{"compound": "Ag2Au2CaBa", "space_group": "C2/m, no. 12", "method": "DFT-r2SCAN", "average volume per atom [A^3/atom]": 26}
{"compound": "MoV", "space_group": "Fd-3m, no. 227", "method": "PET-OMAD-S (machine-learned potential)", "ΔHf [eV per atom]": -0.1}
{"compound": "chalcostibite CuSbS2", "system": "under 6 GPa pressure", "method": "DFT-r2SCAN", "longest Cu bond length in the first coordination shell [angstrom]": 2.265, "ΔV/V0 [%]": -8.736}
{"compound": "PdSe2", "space_group": "Pa-3, no. 205", "system": "under 8 GPa pressure", "lab value": "PdSe2 (Pbca) at ambient pressure: volume 21.20 Å³/atom (diffraction)", "method": "PET-OMAD-S (machine-learned potential)", "average volume per atom [A^3/atom]": 18}
{"compound": "GaPtNiCa2", "space_group": "Imm2, no. 44", "system": "under 1.5 GPa pressure", "method": "DFT-PBEsol", "minimum optical phonon frequency ω_min at the Γ point (imaginary modes negative) [cm^-1]": 100.9}
{"compound": "GaBa3O4F", "space_group": "I4/mcm, no. 140", "method": "DFT-PBEsol", "remark": "without LO-TO splitting", "maximum zone-center phonon frequency (no LO-TO splitting) [cm^-1]": 618}
{"compound": "NaScBi2O6", "space_group": "R3", "method": "r2SCAN+D3(BJ)", "minimum optical phonon frequency ω_min at the Γ point (imaginary modes negative) [cm^-1]": 114.9}
{"compound": "InB3Sb2As2", "space_group": "Amm2, no. 38", "system": "ε_biax = -1.5% in the (001) plane", "method": "DFT-r2SCAN", "DOS near EF (about ±0.2 eV) [states/eV per atom]": 0.173, "E_strained − E_unstrained [meV/atom]": 3.983, "avg. in-plane stress (+ = tension) [GPa]": -2.351}
{"compound": "ordered W0.375Mo0.625", "space_group": "C2, no. 5", "method": "EAM (force field)", "G_VRH [GPa]": 135.8, "aggregate Young's modulus Y (VRH) [GPa]": 353.7, "Voigt-Reuss-Hill Poisson ratio ν_VRH": 0.303, "isotropic aggregate VP [km/s]": 5.954, "isotropic aggregate VS [km/s]": 3.168, "Debye temperature from elastic constants [K]": 419.8}
{"compound": "TiMo2S3Se3", "space_group": "R3, no. 146", "method": "DFT-r2SCAN", "DOS near EF (about ±0.2 eV) [states/eV per atom]": 0.442}
{"compound": "ZnGe2", "space_group": "Fm-3m", "method": "mBEEF", "remark": "doubtful: the k-mesh, or the interpolation on it, may be too coarse", "DOS near EF (about ±0.2 eV) [states/eV per atom]": 0.166, "Fermi-surface average of vF [10⁵ m/s]": 6.388}
{"compound": "IrSm6O12", "space_group": "R-3, no. 148", "system": "fixed La6IrO12 cell", "method": "DFT-r2SCAN", "remark": "doubtful", "maximum local spin moment [μ_B]": 4.952}
{"compound": "MnNi3Ga2", "space_group": "P-3m1", "method": "DFT-HSE06", "DOS near EF (about ±0.2 eV) [states/eV per atom]": 0.377, "spin polarisation of the electronic states near the Fermi level [%]": -41.73, "maximum local spin moment [μ_B]": 4.185}
{"compound": "Cu2BaSiS4", "space_group": "I-42m, no. 121", "method": "DFT-r2SCAN", "ΔHf [eV per atom]": -1.1}
{"compound": "Bi2Cs3Br9 perovskite", "system": "ε_biax = +1.5% in the (0001) plane", "method": "rev-vdW-DF2", "E_strained − E_unstrained [meV/atom]": 1.297, "avg. in-plane stress (+ = tension) [GPa]": 0.340}
{"compound": "NiLi5", "space_group": "P-62m, no. 189", "method": "HISS+SOC", "DOS near EF (about ±0.2 eV) [states/eV per atom]": 0.305}
{"compound": "Pt2CoCr", "space_group": "P4/mmm, no. 123", "lab value": "volume 13.66 Å³/atom (diffraction)", "method": "DFT-PBEsol", "remark": "doubtful", "average volume per atom [A^3/atom]": 13}
{"compound": "VYO4", "space_group": "I41/amd, no. 141", "system": "ε_biax = -3% in the (001) plane", "lab value": "unstrained VYO4 (I41/amd): volume 13.28 Å³/atom (diffraction)", "method": "PBEsol+U", "average volume per atom [A^3/atom]": 13}
{"compound": "Pt3Ru3MoTa", "space_group": "P-6m2, no. 187", "method": "PET-OMAD-S (machine-learned potential)", "ΔHf [eV per atom]": -0.4}
{"compound": "Ga3NPAs", "space_group": "P3m1, no. 156", "system": "under 10 GPa pressure", "method": "vdW-DF-cx", "DOS near EF (about ±0.2 eV) [states/eV per atom]": 0.080}
{"compound": "GaInLi2S3Se", "space_group": "P1, no. 1", "method": "DFT-PBEsol", "ΔHf [eV per atom]": -1.0}
{"compound": "ZnCu2GeTe3S", "space_group": "Cm, no. 8", "method": "DFT-HSE06", "calculated VBM–CBM gap [eV]": 0.5}
{"compound": "In3BSb4", "space_group": "I-42m, no. 121", "method": "DFT-PBEsol", "ΔHf [eV per atom]": 0.1}
{"compound": "ordered In0.8Ga0.2As", "space_group": "R3m, no. 160", "method": "DFT-PBEsol", "minimum optical phonon frequency ω_min at the Γ point (imaginary modes negative) [cm^-1]": 31.43, "average lattice thermal conductivity at 300 K [W/(m K)]": 14.34, "phonon thermal conductivity perpendicular to the c-axis at 300 K [W/(m K)]": 14.82, "isotropic average of the lattice thermal conductivity tensor at 300 K in the absence of isotopic disorder [W/(m K)]": 14.38}
{"compound": "MoYRa2O6", "space_group": "Fm-3m, no. 225", "system": "+1.5% biaxial strain in (001), no Poisson relaxation", "method": "DFT-PBEsol", "remark": "without LO-TO splitting", "maximum zone-center phonon frequency (no LO-TO splitting) [cm^-1]": 720}
{"compound": "Pd4Se", "space_group": "P-421c", "system": "-3% biaxial strain in the (001) plane", "method": "DFT (LDA)", "average volume per atom [A^3/atom]": 15}
{"compound": "MgCaS2", "space_group": "Cmcm, no. 63", "method": "DD-RSH-CAM", "calculated smallest valence-to-conduction band gap at the same k-point [eV]": 4.607}
{"compound": "HfPbK2Te4", "space_group": "P2/m, no. 10", "method": "BEEF-vdW", "remark": "without LO-TO splitting", "maximum zone-center phonon frequency (no LO-TO splitting) [cm^-1]": 143}
{"compound": "Ba2N2Cl", "space_group": "C2/c, no. 15", "method": "DFT-PBEsol", "remark": "without LO-TO splitting", "maximum zone-center phonon frequency (no LO-TO splitting) [cm^-1]": 1318}
{"compound": "Ga2MgSe4", "space_group": "R-3m, no. 166", "method": "r2SCAN+rVV10", "electron band mass [m_0]": 0.14}
{"compound": "AlTiC", "space_group": "P4/nmm, no. 129", "method": "DFT-PBEsol", "elastic stiffness c33 [GPa]": 180.6, "elastic stiffness c44 [GPa]": 4.98, "intraband plasma frequency ωp (isotropic average) [eV]": 5.451, "ħω_p,ab [eV]": 5.369, "intraband plasma frequency ωp (E ∥ c) [eV]": 5.609, "directionally averaged resistivity–mean free path product [10⁻¹⁶ Ω m²]": 9.053}
{"compound": "LaTeF", "space_group": "R-3m, no. 166", "method": "DFT-PBEsol", "minimum optical phonon frequency ω_min at the Γ point (imaginary modes negative) [cm^-1]": 13.53, "direction-averaged optical dielectric constant": 7.128, "long-wavelength index of refraction (isotropic average)": 2.670}